Within PET-OMAD-S (machine-learned potential), BaAgAs(112̄0) surface (P6₃/mmc, No. 194) (film thickness 4.6 Å) is found to have a specific surface energy of 0.69 J m-2.
Within HSE06@PBE, ferroelectric lithium niobate(112̄0) surface (R3c, No. 161) (film thickness 10.3 Å) is found to have a calculated energy gap of 5.12 eV. In experiments on bulk LiNbO3 (R3c), the band gap is 4.0 eV (approximate value).
The (010) facet of nisbite (nickel diantimonide) (film thickness 15.9 Å) was studied in DFT-PBE, where its work function equals 4.43 eV.
Within DFT-r2SCAN, a neutral Ag vacancy defect in Na₃AgIn₂ (Fd3̄m, No. 227) (periodic cell with 24 atoms) (remark: doubtful: the average over energy may be far from the value at the Fermi level itself, and can even change the other way) is found to have a DOS within ~0.4 eV of EF of 0.329 states/eV per atom.
The (010) surface of GeHfO4 (P21/m) (3.9 Å film) was studied in DFT-PBEsol, where its mean nearest-neighbor separation equals 1.811 Å, its distance between the top and bottom atomic planes of the slab equals 2.404 Å and its min. internuclear distance equals 1.730 Å.
The (010) facet of potassium hydrosulfide (KHS) (P2₁/m, No. 11) (film thickness 9.7 Å) was studied in DFT-PBEsol, where its ionisation energy equals 4.94 eV.
GaAl₃N₃P(112̄0) surface (P3m1, No. 156) (film thickness 5.0 Å) was studied in revPBE, where its calculated energy gap equals 1.25 eV.
cubic magnesium germanide was studied in DFT-PBE, where its calculated maximum gap around the Fermi energy equals 0.417 eV and its calculated electronic gap between occupied and empty levels equals 0.417 eV. In experiments on Mg2Ge (Fm-3m), the band gap is 0.54 eV (antifluorite, 298 K).
An atomically thin sheet of delta-gallium selenide (P6₃mc, No. 186) (2L) was studied in HSE06@PBE, where its EA equals 3.63 eV. Experimentally, GaSe (phase not stated) has an electron affinity of 3.35 eV.
magnesium metagermanate (MgGeO₃) (C2/m, No. 12) was studied in HSE06@PBE, where its calculated maximum gap around the Fermi energy equals 4.440 eV and its calculated electronic gap between occupied and empty levels equals 4.440 eV. Measurements on MgGeO3 (Pbca) find an optical gap of 5.68 eV (polycrystal, 295 K, diffuse reflectance).
A sheet of Ga2SeS (C2/m) (1 layer) was studied in r2SCAN+rVV10, where its calculated minimum direct band gap equals 2.764 eV.
Within DFT (LDA), In2GaAlSb2As2 (Pmm2) is found to have an aggregate compressional wave velocity VP of 4.186 km s⁻¹, an aggregate shear-wave velocity VS of 2.284 km s⁻¹ and an elastic Debye temperature θD of 250.4 K.
Within PBE0, Hf substituting for La in LaLiOS (P4/nmm) (25% Hf) (remark: doubtful: the k-mesh, or the interpolation on it, may be too coarse) is found to have a M_tot per cell of 0.500 Bohr magnetons and a highest spin moment of any atom of 0.123 Bohr magnetons.
Within DFT-PBEsol, Al incorporated on the Ge sublattice (site 2 of 2) in HfZrGe₂O₈ (I4̄, No. 82) (site fraction 1/4) is found to have a length of lattice vector a of 4.866 Å, a c of 10.47 Å, an average nearest-neighbor distance at the 4-coordinate dopant site of 1.802 Å and a ΔV/V (per-atom volumes) of -0.144 %.
BiSbTe (P3m1, No. 156) was studied in DFT-PBEsol, where its K0 equals 42 GPa.
ZrTiSi₄(001) surface (P2/c, No. 13) (film thickness 8.5 Å) was studied in vdW-DF-C09, where its DOS within ~0.2 eV of EF equals 0.560 states/eV per atom.
Within rev-vdW-DF2, an atomically thin sheet of SnSSe (P6₃mc, No. 186) (2L) is found to have an energy of cleavage of 0.30 J m-2.
N incorporated on the As sublattice in indium arsenide (InAs) (P3m1, No. 156) (site fraction 1/18) was studied in PBE+D3, where its calculated electronic gap between occupied and empty levels equals 0.000 eV.
titanium tetrachloride (TiCl₄) (P2/c, No. 13) was studied in PBE+D3(BJ), where its V/N equals 24.6 Å³/atom. Experimentally, TiCl4 (P21/c) has a volume of 29.62 Å³/atom (150 K, diffraction).
Within WC, the (101̄0) facet of zirconium nitride (ZrN) (P6₃/mmc, No. 194) (film thickness 11.0 Å) is found to have a DOS within ~0.2 eV of EF of 0.373 states/eV per atom.
Within WC, Cd₂ZnS₂Se(100) surface (Imm2, No. 44) (film thickness 8.1 Å) is found to have an ionisation energy of 6.01 eV.
RbKS₃(100) surface (Cmc2₁, No. 36) (film thickness 14.7 Å) was studied in HSE06@PBE, where its calculated minimum direct band gap equals 2.413 eV.
Cu incorporated on the Mn sublattice in Mg₃MnTe₄ (P4̄m2, No. 115) (site fraction 1/4) was studied in r2SCAN0, where its calculated maximum gap around the Fermi energy equals 2.380 eV, its calculated electronic gap between occupied and empty levels equals 1.032 eV, its M_tot per cell equals 4 Bohr magnetons and its highest spin moment of any atom equals 4.498 Bohr magnetons.
Ca substituting for Ge in GeC7 (P-43m) (1 in 8) was studied in MACE-MPA-0 (machine-learned potential), where its ΔE_sub equals 3.96 eV.
Within DFT (LDA), CoNiBr4 (C2/m) is found to have a highest spin moment of any atom of 2.371 Bohr magnetons.
Within DFT-PBEsol, the (001) facet of magnesium oxide (MgO) (Fm3̄m, No. 225) (film thickness 6.2 Å) is found to have an EA of 1.44 eV. In experiments on MgO (Fm-3m), the electron affinity is 0.85 eV.
HfZrCN(112̄0) surface (R3m, No. 160) (film thickness 4.9 Å) was studied in DFT-r2SCAN, where its work function equals 3.23 eV.
Within PET-OMat-S (machine-learned potential), Al₅P₄As(112̄0) surface (R3m, No. 160) (film thickness 7.8 Å) is found to have a specific surface energy of 0.83 J m-2.
TiTaSi₄ (F222, No. 22) was studied in DFT-PBE (remark: doubtful: it includes the strain energy of another functional's geometry), where its enthalpy of formation equals -0.52 eV per atom.
An atomically thin sheet of Sn₂Ge₂Se₃S₅ was studied in DFT-PBEsol, where its harmonic average of the effective mass of holes over crystal directions equals 0.353 m0 and its ΔE_mix vs. isostructural 2D SnGeSe₄ and 2D SnGeS₄ equals -0.875 meV/atom.
Within DFT-PBE, ScAl₂P₃(112̄0) surface (P6̄m2, No. 187) (film thickness 7.3 Å) is found to have a DOS within ~0.2 eV of EF of 0.265 states/eV per atom.
Se incorporated on the As sublattice (next to 2 Al and 2 In) in In₂AlAs₃ (I4̄m2, No. 119) (site fraction 1/15) was studied in PBE+D3 (remark: doubtful: it includes the strain energy of another functional's geometry), where its ΔE_sub equals 0.18 eV.